Simulation summary

crystal	symmetry	system	theory	mean atomic volume [Å3/atom]	experiment
Heusler-type Mn3Si	-	-	r²SCAN	11	volume = 11.71 Å³/atom (diffraction)
Ba2Cu3O5	No. 65	-	r2SCAN+U	15	-
Ba2Cu2ThS5	No. 12	-	r²SCAN	24	volume = 23.49 Å³/atom (100 K, diffraction)
Zr6CuBi2	No. 189	-	r²SCAN	22	-
rock-salt ScS	-	-	r2SCAN+rVV10	18	volume = 17.23 Å³/atom (diffraction)
PbSe	Cmcm	-	r2SCAN+rVV10	28	PbSe (Fm-3m): volume = 28.71 Å³/atom (diffraction)
AgHgTeF	No. 51	-	r²SCAN	24	-
Sr2Cu2In	No. 71	-	GGA-PBEsol	25	-
CaAs2P	No. 2	-	HSE	22	-
Cd2Sn2SbP3	No. 5	-	r²SCAN	28	-
SrMg5Bi4	No. 164	-	r2SCAN+rVV10	30	-
Pr3In2Sn3	No. 63	-	r²SCAN	28	-
Sc5N4	No. 87	-	r²SCAN	13	-
Sr2CaMoO6	No. 14	-	r2SCAN+rVV10	14	volume = 13.79 Å³/atom (diffraction)
AcIn4	No. 74	-	r2SCAN+rVV10	28	-
Ag4SnSe5	No. 1	treated as non-magnetic	optB86b-vdW	24	-
Ag8Se	Cmmm	-	r2SCAN+rVV10	18	-
RbNaMg3O4	Cm	-	r²SCAN	14	-
HfTiPd6	P63/mmc	-	r²SCAN	15	-
ZnSb2O6	No. 136	-	r²SCAN	11	volume = 11.19 Å³/atom (diffraction)
HfTaN2	No. 57	-	r²SCAN	11	-
RhPBr2	No. 12	-	HSE06+D3	22	-
Bi4(P2Se6)3	No. 2	-	r2SCAN+rVV10	27	volume = 26.32 Å³/atom (293 K, diffraction)
Ta4W3Ru	Pmmm	-	r²SCAN	17	-
MgPd5Te	No. 123	-	GGA-PBEsol	17	-
trigonal BaSi2	No. 164	-	r²SCAN	26	volume = 25.20 Å³/atom (diffraction)
ZrNiIr	No. 194	-	r²SCAN	15	-
Mg2In2Se4S	No. 164	-	r²SCAN	26	-
ScZr4S8	R-3m	-	r²SCAN	21	-
CaMo2O4	No. 119	-	r2SCANh	12	-
Li2CdI4	No. 121	-	r2SCAN+rVV10	36	-
rock-salt SnTe	Fm-3m	-	r2SCAN+rVV10	32	volume = 31.11 Å³/atom (diffraction)